Computed values

When Pd1 Se6 Ta2 (C2/m) is measured, a = 12.418, b = 3.369, c = 10.395 Å (layered monoclinic, single crystal, 100 K, synchrotron single-crystal XRD, on the paper's own axes). With PBE+D3(BJ), we obtain for Pd1 Se6 Ta2 in C2/m, no. 12 a lattice constant a of 12.29 Å, a lattice constant b of 3.355 Å, a lattice constant c of 10.35 Å, a density of 8.134 g/cm³, a mean distance to the nearest neighbour of 2.533 Å and a β of the conventional cell of 115.7 °. With GGA-PBE, we obtain for S-site As in a sheet of Hf1 S1 Se1 (1 of 12 replaced) a lattice constant a of 3.711 Å, a height between the outermost atoms of 3.312 Å, a mean distance from the doped site to its 3 nearest neighbours of 2.649 Å and a change in area per atom of -0.604 %. Calculations on N5 Sc4 Y1 in Immm, no. 71 with GGA-PBE yield a lattice constant a of 3.243 Å, a lattice constant b of 4.612 Å and a lattice constant c of 16.26 Å. Calculations on Co-site Zn in Co4 Nb1 Ta1 in F-43m, no. 216 (1 of 16 replaced) with GGA-PBE yield a lattice constant a of 6.743 Å, a mean distance from the doped site to its 6 nearest neighbours of 2.410 Å and a change in volume per atom of 0.984 %. With GGA-PBE, we obtain for C1 Co2 Se1 in Pmn21, no. 31 a lattice constant a of 2.770 Å, a lattice constant b of 6.456 Å, a lattice constant c of 5.364 Å, a density of 7.229 g/cm³, a mean distance to the nearest neighbour of 1.998 Å and a shortest distance between two atoms of 1.843 Å. With GGA-PBE, we obtain for Mg substituting for Y (site 2 of 2) in Y2LuScO6 in P3m1 (1 in 8) a lattice constant a of 3.575 Å, a lattice constant c of 11.61 Å, a mean distance from the doped site to its 7 nearest neighbours of 2.446 Å and a change in volume per atom of -0.202 %. Measurements on PdSi (Pnma) find a = 5.65, b = 3.4, c = 6.15 Å (powder, X-ray diffraction, on the paper's own axes) and a density of 7.69 g/cm³. With GGA-PBE, we obtain for MnP-type PdSi in Pnma a lattice constant a of 5.621 Å, a lattice constant b of 3.465 Å, a lattice constant c of 6.201 Å, a density of 7.397 g/cm³, a mean distance to the nearest neighbour of 2.459 Å and a shortest distance between two atoms of 2.459 Å. In experiments on GeO2 (P3121), a = 4.985, c = 5.648 Å (trigonal). Calculations on α-quartz germanium dioxide with GGA-PBE yield a lattice constant a of 5.090 Å and a lattice constant c of 5.767 Å. With PBE+D3(BJ), we obtain for Se-site Bi in Mo2 S2 Se1 Te1 in P3m1, no. 156 (1 of 4 replaced) a lattice constant a of 3.285 Å, a mean distance from the doped site to its 3 nearest neighbours of 2.845 Å and a change in volume per atom of 1.105 %. Calculations on a (11-20) film of Al1 As2 Ga1 (film thickness ~10 Å, {110}-oriented with respect to the parent cubic axes) with GGA-PBE yield a lattice constant a of 7.043 Å, a lattice constant b of 7.046 Å, a mean distance to the nearest neighbour of 2.470 Å and a height between the outermost atoms of 8.585 Å. With r²SCAN, we obtain for Ni-site Ag (site 2 of 3) in Ni3 Pt1 Si4 in Pm, no. 6 (1 of 12 replaced) a lattice constant a of 5.261 Å, a lattice constant b of 3.449 Å, a lattice constant c of 5.748 Å, a mean distance from the doped site to its 10 nearest neighbours of 2.597 Å and a change in volume per atom of 2.475 %. Calculations on a sheet of Ga1 In1 S1 Te1 with GGA-PBE yield a lattice constant a of 4.027 Å, a mean distance to the nearest neighbour of 2.618 Å, a height between the outermost atoms of 5.079 Å and a mean distance from S to its 3 nearest neighbours of 2.574 Å. With GGA-PBEsol, we obtain for C-site B (site 2 of 2) in SnC (tin carbide) in P63mc, no. 186 (6.25% B substitution) a lattice constant a of 3.561 Å, a lattice constant c of 11.70 Å, a mean distance from the doped site to its 4 nearest neighbours of 2.203 Å and a change in volume per atom of 0.850 %. Calculations on S1 Se1 Sn2 in R-3m, no. 166 with GGA-PBEsol yield a lattice constant a of 4.138 Å and a lattice constant c of 20.20 Å. With GGA-PBE, we obtain for Te-site Sb in a sheet of Se1 Te1 Ti1 (1 of 12 replaced) a lattice constant a of 3.637 Å, a height between the outermost atoms of 3.404 Å, a mean distance from the doped site to its 3 nearest neighbours of 2.906 Å and a change in area per atom of -1.065 %. With GGA-PBE, we obtain for S substituting for P (next to 4 Al) in GaAl5P6 in C222 (1 in 12) a lattice constant a of 5.510 Å, a lattice constant b of 16.36 Å, a lattice constant c of 5.524 Å, a mean distance from the doped site to its 4 nearest neighbours of 2.448 Å and a change in volume per atom of -0.564 %. Calculations on Hf1 N2 Zr1 in P4/mmm, no. 123 with GGA-PBE yield a lattice constant a of 3.226 Å and a lattice constant c of 4.571 Å. Calculations on Sb-site Si in Al1 In2 P2 Sb1 in Imm2, no. 44 (1 of 5 replaced) with GGA-PBEsol yield a lattice constant a of 4.081 Å, a lattice constant b of 4.220 Å, a lattice constant c of 18.09 Å, a mean distance from the doped site to its 4 nearest neighbours of 2.503 Å and a change in volume per atom of -1.771 %. With GGA-PBE, we obtain for SnSiGe2 in R3m a lattice constant a of 4.175 Å, a lattice constant c of 20.54 Å, a density of 4.693 g/cm³, a mean distance to the nearest neighbour of 2.493 Å and a shortest distance between two atoms other than H of 2.421 Å. With GGA-PBEsol, we obtain for RhIrO4 in Cmmm a lattice constant a of 6.297 Å, a lattice constant b of 6.351 Å and a lattice constant c of 3.117 Å. With GGA-PBEsol, we obtain for Sn-site In in Ag2 Cu1 Sn1 in Pmn21, no. 31 (1 of 8 replaced) a lattice constant a of 4.600 Å, a lattice constant b of 4.989 Å, a lattice constant c of 5.832 Å, a mean distance from the doped site to its 12 nearest neighbours of 2.868 Å and a change in volume per atom of -0.289 %. Calculations on HfZr2TiSi4 in Pm with r²SCAN yield a lattice constant a of 5.224 Å, a lattice constant b of 3.748 Å and a lattice constant c of 6.865 Å. With r²SCAN, we obtain for Ti substituting for Hf in C14 HfAl2 in P63/mmc (1 in 12) a lattice constant a of 5.213 Å, a lattice constant c of 8.630 Å, a mean distance from the doped site to its 16 nearest neighbours of 3.090 Å and a change in volume per atom of -0.567 %. With DFT-LDA, we obtain for Ge-site Si in C7 Ge1 in P-43m, no. 215 (1 of 8 replaced) a lattice constant a of 3.814 Å, a mean distance from the doped site to its 4 nearest neighbours of 1.753 Å and a change in volume per atom of -0.453 %. Calculations on Ag1 N1 Sr1 in P42/mmc, no. 131 with GGA-PBE yield a lattice constant a of 4.101 Å and a lattice constant c of 7.209 Å. With GGA-PBE, we obtain for Zr2OsCu in P4/mmm a lattice constant a of 3.261 Å, a lattice constant c of 6.639 Å, a density of 10.26 g/cm³, a mean distance to the nearest neighbour of 2.838 Å and a shortest distance between two atoms of 2.835 Å. Calculations on Sn-site In in vacancy-ordered double perovskite cesium tin(IV) iodide (1 of 4 replaced) with GGA-PBEsol yield a lattice constant a of 11.54 Å, a mean distance from the doped site to its 6 nearest neighbours of 2.908 Å and a change in volume per atom of -0.147 %. Calculations on Ge1 O8 Si1 Zn4 in I-4, no. 82 with GGA-PBE yield a lattice constant a of 7.169 Å and a lattice constant c of 6.626 Å. With GGA-PBE, we obtain for O-site N (site 1 of 2) in Ca2 Cu3 O6 Sr1 in P2/m, no. 10 (1 of 12 replaced) a lattice constant a of 5.507 Å, a lattice constant b of 3.322 Å, a lattice constant c of 8.677 Å, a mean distance from the doped site to its 2 nearest neighbours of 1.873 Å and a change in volume per atom of 0.591 %. Calculations on Nb1 O6 Sr2 Ti1 in P4/mmm, no. 123 with GGA-PBEsol yield a lattice constant a of 5.593 Å, a lattice constant c of 3.971 Å, a density of 5.508 g/cm³, a mean distance to the nearest neighbour of 2.139 Å and a mean distance from Sr to its 12 nearest neighbours of 2.800 Å. Calculations on a sheet of GeS (germanium monosulfide) with GGA-PBE yield a lattice constant a of 3.669 Å, a lattice constant b of 4.409 Å and a height between the outermost atoms of 2.554 Å. With PBE+D3(BJ), we obtain for Se-site Sb (site 2 of 3) in Ga4 S1 Se3 in P3m1, no. 156 (1 of 12 replaced) a lattice constant a of 3.749 Å, a lattice constant c of 15.76 Å, a mean distance from the doped site to its 3 nearest neighbours of 2.612 Å and a change in volume per atom of 0.978 %.